{"formula": "argutite (GeO2)", "case": "(100) surface plane, 13.3 Å film", "measured": "bulk GeO2 (rutile, P42/mnm): band gap = 4.6 eV (single crystal, spectroscopic ellipsometry)", "xc": "revPBE+D3(BJ)", "calculated smallest direct gap [eV]": 2.006}